Simulation summary

DFT (PBEsol) gives BaPd2PSb (P4mm) a DOS within ~0.2 eV of EF of 0.343 states/eV per atom.
DFT (PBE) predicts that Mg3Pd3As4 (P-43m) (+1.6% uniaxial strain along [111]) has a DOS within ~0.2 eV of EF of 0.535 states/eV per atom.
DFT (PBE) predicts that B2 AlRu (Pm-3m) (ε_[111] = -3%, uniaxial) has a DOS within ~0.2 eV of EF of 0.794 states/eV per atom, an average band velocity magnitude at EF of 5.509 10⁵ m/s, a strain energy of 13.55 meV per atom and a uniaxial stress (tension positive) of -11.02 GPa.
DFT-LDA predicts that bcc titanium has a DOS within ~0.2 eV of EF of 2.125 states/eV per atom and an average band velocity magnitude at EF of 3.128 10⁵ m/s.
DFT (PBE) predicts that titanium arsenide (TiAs) (P6_3/mmc) (-1% biaxial strain parallel to (0001)) has a DOS within ~0.2 eV of EF of 0.453 states/eV per atom, a strain energy of 2.037 meV per atom and an average in-plane stress (σxx + σyy)/2 (tensile > 0) of -1.777 GPa.
DFT (PBE) gives a sheet of HfVSe4 a DOS within ~0.2 eV of EF of 0.428 states/eV per atom, a spin polarisation near the Fermi level of 75.75 % and a highest spin magnetic moment among all atomic sites of 1.205 μ_B.
DFT (PBE) gives MnPtSb (F-43m) a DOS within ~0.2 eV of EF of 0.326 states/eV per atom, an average band velocity magnitude at EF of 6.994 10⁵ m/s, a spin polarisation near the Fermi level of 52.45 % and a highest spin magnetic moment among all atomic sites of 4.140 μ_B. In experiments on MnPtSb (F-43m), the ordered moment is 4.02 μB (for Mn, the spin part alone, by x-ray magnetic circular dichroism).
LDA (VWN) predicts that Fe4Co3Ni (Cmmm) (ε_[010] = +1.5%, uniaxial) has a DOS within ~0.2 eV of EF of 1.119 states/eV per atom, a spin polarisation near the Fermi level of -71.40 % and a highest spin magnetic moment among all atomic sites of 2.714 μ_B.
r2SCAN meta-GGA gives CeB3C3 (R3m) (remark: doubtful) a DOS within ~0.2 eV of EF of 0.216 states/eV per atom and a spin polarisation near the Fermi level of 43.89 %.
DFT (PBE) gives CdSn2Se2Te (Imm2) (remark: doubtful) a DOS within ~0.2 eV of EF of 0.080 states/eV per atom.
SCAN predicts that TiOF (R-3m) has a DOS within ~0.2 eV of EF of 0.626 states/eV per atom, a spin polarisation near the Fermi level of 100 % and a highest spin magnetic moment among all atomic sites of 0.955 μ_B.
DFT (PBE) gives Au2AsCl (R3m) (on the lattice of Au2PCl) a DOS within ~0.2 eV of EF of 0.320 states/eV per atom and an average band velocity magnitude at EF of 5.204 10⁵ m/s.
DFT-LDA predicts that VNbCB (R3m) (with the lattice vectors of VNbCN) (remark: doubtful: the average over energy may be far from the value at the Fermi level itself, and can even change the other way) has a DOS within ~0.2 eV of EF of 0.423 states/eV per atom.
DFT (PBE) gives GaAlNAs (R3m) (ε_[0001] = +1%, uniaxial) a DOS within ~0.2 eV of EF of 0.168 states/eV per atom, an average band velocity magnitude at EF of 4.916 10⁵ m/s, a strain energy of 0.996 meV per atom and a uniaxial stress (tension positive) of 1.838 GPa.
DFT (PBE) predicts that Ti2NbN3 (P-3m1) (-1.5% biaxial strain parallel to (0001)) has a DOS within ~0.2 eV of EF of 0.447 states/eV per atom and an average in-plane stress (σxx + σyy)/2 (tensile > 0) of -7.134 GPa.
DFT (PBEsol) predicts that ordered Sn0.5Si1.5GeC (Pmm2) (+1.5% strain along the [010] axis, no transverse cell relaxation) has a DOS within ~0.2 eV of EF of 0.231 states/eV per atom, a strain energy of 2.084 meV per atom and a uniaxial stress (tension positive) of 2.673 GPa.